{"compound": "Ba₂Zr₆BCl₁₇", "space_group": "No. 87", "method": "PBEsol", "calculated energy band gap [eV]": 1.05}
{"compound": "PbTi₂SnO₆", "space_group": "No. 99", "system": "+1.5% biaxial strain in the (110) plane", "method": "GLLB-SC", "calculated direct band gap [eV]": 2.989}
{"compound": "BaGa₂SnO₆", "space_group": "No. 155", "method": "PBEsol", "cell volume per atom [Å^3/atom]": 11.8}
{"compound": "GaSe", "space_group": "Fm-3m", "method": "LDA", "formation enthalpy [eV/atom]": -0.41, "experiment": "GaSe (P-6m2): formation enthalpy = -159 kJ/mol (298 K)"}
{"compound": "NbSiC2", "space_group": "Pm", "method": "SCAN", "mean density of states in a window of roughly ±0.4 eV centred on EF [states/eV per atom]": 0.287}
{"compound": "VSi", "space_group": "Pnma", "method": "r²SCAN", "cell volume per atom [Å^3/atom]": 13.0}
{"compound": "Cr₂OSI₂", "space_group": "No. 25", "system": "at 2 GPa", "method": "B3LYP", "highest spin magnetic moment among all atomic sites [μ_B]": 3.064}
{"compound": "Hf₃VN₄", "space_group": "No. 221", "method": "MACE-MPA-0 (machine-learned potential)", "compression modulus [GPa]": 268}
{"compound": "WMoTe₄", "system": "two-dimensional crystal, +1.2% biaxial strain in its plane", "method": "PBE+rVV10L", "electron effective mass m* [m₀]": 0.40}
{"compound": "Hf₅TiN₆", "space_group": "No. 123", "system": "+2% uniaxial strain along [100], other dimensions held", "method": "PBE", "mean density of states in a window of roughly ±0.4 eV centred on EF [states/eV per atom]": 0.343}
{"compound": "Cs₂AuPCl₆", "space_group": "No. 123", "method": "PET-MAD-S 1.6 (machine-learned potential)", "lowest zone-centre optic mode frequency (negative when imaginary) [cm^-1]": -203.0}
{"compound": "In2AlP3", "space_group": "Cc", "method": "PBEsol", "cell volume per atom [Å^3/atom]": 23.6}